Calculated properties

tetragonal HfNiSi₂ (P4/mmm, No. 123) was studied in PET-OMat-S (machine-learned potential) (remark: without LO-TO splitting), where its ω_max(Γ) equals 330 cm-1. Within GGA-PBEsol, ZnTe (P63mc) (remark: without LO-TO splitting) is found to have an ω_max(Γ) of 196 cm-1. In experiments on ZnTe (zinc blende, F-43m), the highest zone-centre phonon is 177 cm⁻¹ (single crystal, 300 K, off-resonance Raman).